{"formula": "S₆Ti₂Zr", "sg": "P3̄m1", "case": "substitutional scandium impurity at the zirconium site (Sc(Zr)), 1 in 4", "xc": "PBE+D3(BJ)", "lattice constant a [Å]": 3.460, "lattice constant c [Å]": 16.46, "mean distance from the doped site to its 6 nearest neighbours [Å]": 2.512, "change in volume per atom [%]": -1.405}
{"formula": "zinc-blende cadmium(II) telluride", "xc": "r²SCAN", "calculated widest gap near the Fermi level [eV]": 1.103, "calculated gap between filled and empty levels [eV]": 1.103, "experiment": "band gap = 1.44 eV (β, 300 K)"}
{"formula": "AlTb₃", "sg": "Pm3̄m", "case": "(1 1 1) face, 5.5 Å film", "xc": "GGA-PBE", "calculated band gap [eV]": 0.00}
{"formula": "HgSe₃Zn₂", "sg": "Imm2", "case": "(1 0 0) face, 4.1 Å film", "xc": "PET-OMAD-S (machine-learned potential)", "surface energy [J/m2]": 0.26}
{"formula": "BrPSbTl", "sg": "R3m", "case": "(112̄0) face, 7.9 Å film", "xc": "PET-OMat-S (machine-learned potential)", "surface energy [J/m2]": 0.09}
{"formula": "t-tellurium", "case": "(0001) face, 15.9 Å film", "xc": "HSE06", "work function [eV]": 4.63, "experiment": "Te (trigonal, P3121): work function = 4.69 eV (ceramic, ultraviolet photoelectron spectroscopy)"}
{"formula": "Ge₂NiPd", "sg": "P2₁/m", "xc": "GGA-PBE", "shortest distance between two atoms [Å]": 2.359}
{"formula": "wurtzite cadmium(II) selenide", "sg": "P6₃mc", "case": "(101̄0) face, 15.2 Å film", "xc": "GGA-PBEsol", "electron affinity [eV]": 4.81, "experiment": "CdSe (wurtzite, P63mc): electron affinity = 4.95 eV (300 K)"}
{"formula": "scheelite zirconium orthogermanate", "xc": "MACE-MPA-0 (machine-learned potential)", "energy of formation [eV/atom]": -2.69}
{"formula": "GaPO₄ (gallium(III) phosphate)", "sg": "I4̄", "case": "(1 0 0) face, 9.9 Å film", "xc": "HSE06", "calculated band gap [eV]": 5.10, "experiment": "bulk GaPO4 (P3121): band gap = 7.1 eV"}
{"formula": "Al₃BiGaSb₃", "sg": "Pmm2", "xc": "HSEsol", "calculated widest gap near the Fermi level [eV]": 1.204, "calculated gap between filled and empty levels [eV]": 1.204}
{"formula": "N₂TaW", "sg": "P6̄m2", "case": "neutral vacant nitrogen site (Va(N)), 36-atom cell", "xc": "GGA-PBEsol", "density of states within about 0.4 eV of the Fermi level [states/eV per atom]": 0.311}
{"formula": "B2 TiZn", "case": "substitutional hafnium impurity at the titanium site (Hf(Ti)), 1 in 16", "xc": "GGA-PBE", "lattice constant a [Å]": 3.156, "mean distance from the doped site to its 8 nearest neighbours [Å]": 2.783, "change in volume per atom [%]": 1.040}
{"formula": "1T-hafnium(IV) sulfide", "case": "substitutional zirconium impurity at the hafnium site (Zr(Hf)), 1 in 9", "xc": "PET-MAD-S 1.6+D3(BJ) (machine-learned potential)", "substitution energy [eV]": 0.02}
{"formula": "RuB2", "sg": "Pmmn", "case": "neutral B interstitial, 24-atom cell, Ru-rich", "xc": "LAK", "remark": "doubtful: it includes the strain energy of another functional's geometry", "defect formation energy [eV]": 3.73}
{"formula": "tetragonal hafnium(IV) oxide", "case": "(1 0 0) face, 3.6 Å film", "xc": "AM05", "calculated smallest direct gap [eV]": 3.960, "experiment": "bulk HfO2 (monoclinic, P21/c): smallest direct gap = 5.61 eV (powder, 300 K, diffuse reflectance)"}